Pd4InSb3 [Imm2]
functional: DFT-HSE06
computed energy band gap: 0.00 eV

Ni2Co7Ir [C2/m]
functional: HISS
computed energy band gap: 0.00 eV

ZnCu2IrSc4 [R-3m]
functional: DFT-HSE06
computed energy band gap: 0.00 eV

Ga3AlO4 [C2]
functional: r2SCAN0
computed energy band gap: 4.53 eV

Ni3Ge [I4/mmm], (100) surface plane, 3.6 Å thick layer
functional: DFT-HSE06
computed energy band gap: 0.00 eV

manganese monogermanide [P6/mmm], (10-11) surface plane, 10.8 Å thick layer
functional: DFT (LDA)
computed energy band gap: 0.00 eV
observed: bulk MnGe (P213): band gap = 0 eV (a metal, no gap)

TiPd2 [I4/mmm], (001) surface, 17.2 Å film
functional: DFT (LDA)
computed energy band gap: 0.00 eV

La3Ag2Zn [P4/mmm], (110) surface, 5.3 Å film
functional: WC
computed energy band gap: 0.00 eV

GaInAg2Y4 [R-3m], (11-20) surface plane, 7.7 Å thick layer
functional: DFT-PBEsol
computed energy band gap: 0.00 eV

Y3N2 [R-3m]
functional: HSE03
computed energy band gap: 0.00 eV

CoSnMgF6 [P312]
functional: DFT-HSE06
computed energy band gap: 4.78 eV

Zn3CaGe2 [C2/m]
functional: vdW-DF2
computed energy band gap: 0.00 eV

Ga5Rh2 [C2/c], (001) surface plane, 7.1 Å thick layer
functional: DFT-HSE06
computed energy band gap: 0.00 eV

LiLa2ReO6 [P21/c], (010) surface, 8.5 Å film
functional: DFT-HSE06
computed energy band gap: 1.50 eV

SnMgSb2 [I-42d], (110) surface plane, 4.6 Å thick layer
functional: DFT-r2SCAN
computed energy band gap: 1.09 eV

Ge3SeTe2 [P3m1], (11-20) surface, 6.1 Å film
functional: DFT-HSE06
computed energy band gap: 1.09 eV

Li9SbAs2 [Immm]
functional: WC
computed energy band gap: 0.95 eV

Au2Co3Ta2 [R-3m]
functional: HISS
computed energy band gap: 0.00 eV

In2Hf6S [Fm-3m], (111) surface plane, 21.0 Å thick layer
functional: DFT-r2SCAN
computed energy band gap: 0.00 eV

Mo4VGeSi2 [I4/mcm], (101) surface plane, 8.6 Å thick layer
functional: HSEsol
computed energy band gap: 0.00 eV

Nb3WCN3 [P3m1], (11-20) surface, 5.9 Å film
functional: HSE12s
computed energy band gap: 0.00 eV

CuAu5, (010) surface slab, film thickness ca. 8 Å, Miller–Bravais indices {11-20} in the underlying hexagonal lattice
functional: vdW-DF-cx
computed energy band gap: 0.00 eV

InPt4Fe3 [Pmmm]
functional: DFT (LDA)
computed energy band gap: 0.00 eV

CuRhYLa, (110) surface slab, thickness ~10 Å, Sc replacing the outermost La atoms
functional: HISS
computed energy band gap: 0.00 eV

TiTaMo2 [Cmcm], (001) surface, 4.5 Å film
functional: DFT-HSE06
computed energy band gap: 0.00 eV

GaInYLa [F-43m], (110) surface plane, 7.9 Å thick layer
functional: DFT-HSE06
computed energy band gap: 0.00 eV

SnAl2Sr2BaO9 [P-3m1]
functional: DFT-PBEsol
computed energy band gap: 0.00 eV

fluorite calcium fluoride, (311) surface plane, 4.9 Å thick layer
functional: HSEsol
computed energy band gap: 7.08 eV
observed: bulk CaF2 (Fm-3m): band gap = 12.0 eV (approximate value)

iridium monoboride [Cmcm]
functional: DFT-HSE06
computed energy band gap: 0.00 eV

Ba2As [I4/mmm], (100) surface plane, 4.9 Å thick layer
functional: HSEsol
computed energy band gap: 0.00 eV

Al3Fe2Mn [P4/mmm], (101) surface plane, 5.4 Å thick layer
functional: DFT-PBEsol
computed energy band gap: 0.00 eV

GaAl7As8 [Pmm2]
functional: DFT-HSE06
computed energy band gap: 2.10 eV